Calculated properties

At the r2SCAN+rVV10 level, Ta10Te5Se13 in Cmc21 shows a magnetic moment per atom of 0.08 μB/atom.
At the r2SCAN level, FeB2 in Pnma shows a magnetic moment per atom of 0.00 μB/atom.
According to r2SCAN+rVV10, CaCuGa6 in P4/mmm has a magnetic moment per atom of 0.00 μB/atom.
At the r2SCAN level, CaHfSiO5 in C2/c shows a magnetic moment per atom of 0.00 μB/atom.
According to r2SCAN, LiNdCo26Ni14InAl3B12 in R3m (remark: 4f moments left out) has a magnetic moment per atom of 0.67 μB/atom.
At the r2SCAN level, Ba2ZnN2 in I4/mmm shows a magnetic moment per atom of 0.00 μB/atom.
At the r2SCAN level, CsC8 in Cmmm shows a magnetic moment per atom of 0.00 μB/atom.
According to rev-vdW-DF2, Sr4Nd4Ga3AlO16 in C2 (remark: 4f moments left out) has a magnetic moment per atom of 0.00 μB/atom.
According to r2SCAN+rVV10, LiGdZn2N16H32Cl8 in P2/m (remark: the magnetic order is undecided) has a magnetic moment per atom of 0.12 μB/atom.
At the r2SCANh level, Zn2OH(OH) in Pmn21 shows a magnetic moment per atom of 0.00 μB/atom.
According to PBEsol, Sc6Ta5Re3N16 in Amm2 has a magnetic moment per atom of 0.00 μB/atom.
At the r2SCAN level, Ta30N49 in Cm shows a magnetic moment per atom of 0.00 μB/atom.
At the r2SCAN+rVV10 level, LiNbSeS in Pnma shows a magnetic moment per atom of 0.00 μB/atom.
At the HSE06 level, CsCu2TaS4 in C2/m shows a magnetic moment per atom of 0.00 μB/atom.
At the PBEsol level, Cu3S2 in R3m shows a magnetic moment per atom of 0.00 μB/atom.
At the r2SCAN+rVV10 level, Na3As in P6/mmm shows a magnetic moment per atom of 0.00 μB/atom.
At the r2SCAN level, Er3Pt in Pnma (remark: 4f moments left out; the magnetic order is undecided) shows a magnetic moment per atom of 0.11 μB/atom.
According to r2SCAN+rVV10, CaMg26O27 in Fm-3m has a magnetic moment per atom of 0.00 μB/atom.
According to r2SCAN, Cu3Zr4N4S4 in R-3m has a magnetic moment per atom of 0.00 μB/atom.
At the r2SCAN level, GdBO3 in Pnma (remark: the magnetic order is undecided) shows a magnetic moment per atom of 0.00 μB/atom. In experiments on GdBO3 (C2/c), the saturation moment per atom is 1.32 μB (powder, 2 K, magnetisation saturated in 9 T).
According to r2SCAN+rVV10, Co2Th3N5 in Immm has a magnetic moment per atom of 0.00 μB/atom.
At the HSE06 level, Ba2TiGeO6 in Fm-3m shows a magnetic moment per atom of 0.00 μB/atom.
According to PBEsol, Ac2GaAlO6 in Fm-3m has a magnetic moment per atom of 0.00 μB/atom.
According to r2SCAN+rVV10, InTa3Si6N12 in P-62m (remark: the magnetic order is undecided) has a magnetic moment per atom of 0.02 μB/atom.